According to r²SCAN+D4, the indium silver oxide InAg₃O₂ [Cmme] has a density of electronic states g(E) within roughly 0.4 eV on either side of the Fermi level of 0.111 states/eV per atom.
At the PBE level, GeSiO4 [Cmmm] (+2% uniaxial strain along [100]) shows a distance from O to its farthest first-shell neighbor of 1.967 angstrom and an avg. transverse strain εT of -0.207 %.
At the PBE0 level, the tungsten molybdenum silicide WMo₂Si₆ [C222] (under uniaxial strain of -2.4% in the [001] direction) shows a calculated electronic band gap of 1.03 eV.
According to PET-MAD-S 1.6 (machine-learned potential), CsGeBr₂I [Amm2] (remark: without LO-TO splitting) has a highest phonon wavenumber at q = 0 (without LO–TO splitting) of 176 cm-1.
At the PET-OMat-S (machine-learned potential) level, InSb (indium antimonide) shows a bulk modulus K of 38 GPa. When InSb (F-43m) is measured, the bulk modulus is 46 GPa (zincblende).
At the LDA level, rock-salt tin antimonide [Fm3̄m] shows a density of electronic states g(E) within roughly 0.2 eV on either side of the Fermi level of 0.438 states/eV per atom and an average Fermi velocity of 13.65 10⁵ m/s.
At the SCAN level, Pb₃C₂Ge [I4̄m2] shows a calculated electronic band gap of 0.00 eV.
According to PBE, Ti3MoSi4 [Pm] (+3% uniaxial strain along [010]) has a lattice parameter along the a axis of 4.947 angstrom, a length of lattice vector b of 3.777 angstrom, a lattice parameter c of 6.343 angstrom, a calculated density of 4.930 g/cm³, a mean NN distance of 2.491 angstrom and a minimum first-shell coordination distance d_min of Mo of 2.544 angstrom.
According to r2SCAN, SnSiGe₂ [P31m] (remark: doubtful: it includes the strain energy of another functional's geometry) has a formation energy per atom of 0.10 eV/atom.
At the r2SCAN level, the strontium calcium molybdenum oxide Sr₂CaMoO₆ [Fm3̄m] shows a volume of 14.1 Å³/atom. As measured, Sr2CaMoO6 (P21/c) has a volume of 13.79 Å³/atom (diffraction).
According to PBEsol+D3(BJ), Ga4P2AsSb [Amm2] (-3% uniaxial strain along [100]) has a calculated electronic band gap of 0.00 eV.
At the PBE level, Si2CGe [P-4m2] (+1% biaxial strain in the (001) plane) shows a density of electronic states g(E) within roughly 0.2 eV on either side of the Fermi level of 0.176 states/eV per atom, a strain energy Es of 1.338 meV/atom and an average in-plane normal stress (+ tensile, − compressive) of 1.516 GPa.
At the PBEsol level, NiAs-type titanium monoantimonide shows a volume of 21.3 Å³/atom. When it is measured, the volume is 22.91 Å³/atom (diffraction).
At the LDA level, the scandium yttrium aluminum nitride Sc₂Y₂AlN₅ [R3m] (remark: doubtful: the gap is so narrow that the bands may be crossed or inverted) shows a calculated electronic band gap of 0.06 eV.
According to PBE, a two-dimensional structure of tungsten molybdenum sulfide WMoS₄ (under an in-plane biaxial strain of -1%) (remark: without LO-TO splitting) has a highest phonon wavenumber at q = 0 (without LO–TO splitting) of 451 cm-1.
According to PET-MAD-S 1.6 (machine-learned potential), Al₆N₅P [P3m1] ((0001)-plane biaxial strain: +1%) has a strain energy Es of 2.285 meV/atom and an average in-plane normal stress (+ tensile, − compressive) of 3.065 GPa.